Computed values

According to r²SCAN+rVV10, Ga₄HgSb₄Te (R3m) has a density ρ of 6.13 g/cm3, a ΔE vs. competing phases of 14 meV per atom and an energy of cohesion of 2.83 eV/atom.
According to r²SCAN, Nb₇Zr₈LiC₁₆ (P-1) has a bulk modulus B of 252 GPa.
According to r²SCAN, the (110) face of Al₅Si (Cmmm) has a surface energy per unit area of 0.95 J/m².
At the r²SCAN+rVV10 level, the (201) surface of HgIn2Se3 (Pmma) shows a surface energy per unit area of 0.31 J/m².
At the the study of a defect in DD-RSH-CAM (with r²SCAN+rVV10's lattice and size correction) level, the H interstitial in BeCa₂Si₂O₇ (P-42₁m) shows a DD-RSH-CAM acceptor ionisation energy of the defect, measured from the valence band edge of 6.00 eV, a DD-RSH-CAM depth of the defect's deepest level from the nearer band edge of 3.19 eV, an interstitial H donor level below the CBM (DD-RSH-CAM) of 3.19 eV and a DD-RSH-CAM formation energy of H_i⁺ at the VBM referenced to H₂ gas of -3.71 eV.
At the OFR2 level, Ca4Ag3Zn (Pmm2) shows a mean atomic volume of 25.8 Å3/atom.
At the r²SCAN level, a neutral Pd vacancy in LaPd2Ge2 (I4/mmm) (Pd-rich) shows a formation energy of 1.45 eV.
According to G0W0 with the Bethe-Salpeter equation (from r²SCAN), TaRbB₂O₆ (Pmn2₁) has a lowest direct exciton energy (G0W0+BSE) of 5.50 eV.
According to r²SCAN+rVV10, BiZn₂Y₅ (I4/mcm) has a density ρ of 6.15 g/cm3, a ΔE vs. competing phases of -11 meV per atom, an energy of cohesion of 3.97 eV/atom and a density of states at the Fermi level of 0.65 per eV per atom.
According to HSE, Sc₆La₁₇CaO₃₆ (P1) (remark: the magnetic order is undecided) has a magnetic moment of 0.02 μB per atom.
At the r²SCAN level, La2MgCo2 (P4/mbm) shows a magnetic moment of 0.00 μB per atom.
At the r²SCAN+rVV10 level, a neutral missing Te atom in GaInTe₃ (Cc) shows a M_tot(with vacancy) − M_tot(pristine) of 0.00 Bohr magnetons.
At the HSE level, NbPr₂NaO₆ (P2₁/c) (remark: 4f levels left out) shows a calculated E_g (direct) of 5.28 eV and a calculated E_g^SOC of 5.10 eV.
According to r²SCAN, Ta₂Sr₂O₇ (Cmcm) has a formation energy from the elements of -3.34 eV/atom.
At the HSE level, Ga₅Bi₃O₁₂ (Ia-3d) shows a mean atomic volume of 12.3 Å3/atom.
At the HSE level, defect chalcopyrite CdGa2S4 (I-4) shows a mean atomic volume of 23.1 Å3/atom. Experimentally, CdGa2S4 (I-4) has a volume of 22.37 Å³/atom (diffraction).
According to GGA-PBEsol, the (111) surface of Nb36MnSi23 (Pmm2) (no spin) has a surface energy per unit area of 2.53 J/m².
At the r²SCAN level, Ga₂Co₄FeV (P4/mmm) shows a G of 103 GPa and a Young's modulus of 263 GPa.
At the DD-RSH-CAM with spin-orbit coupling level, InAsS₄ (I-4) shows a calculated minimum direct energy gap less the fundamental gap with the dielectric-dependent range-separated hybrid DD-RSH-CAM of 0.39 eV.
At the r²SCAN level, Mn₃Si₄ (I4/mmm) shows a formation energy from the elements of -0.19 eV/atom.
According to r²SCAN, a dilute Si solute in Hf5BN4 (I4/m) has a silicon heat of solution of 1.99 eV, an E_sol(Si) at the solubility limit of 3.60 eV and a lattice volume change per dissolved silicon atom of 13.7 Å3.
According to r²SCAN, NiHo₂As₂ (P6₃/mmc) (remark: 4f levels left out) has a calculated E_gap of 0.00 eV.
According to r²SCAN+rVV10, YLa₄Te₇ (C2/m) has a density ρ of 6.00 g/cm3, a ΔE vs. competing phases of 28 meV per atom, an energy of cohesion of 5.05 eV/atom and a density of states at the Fermi level of 0.17 per eV per atom.
According to HSE, beta-AlCaF₅ has a calculated E_g (direct) of 9.65 eV.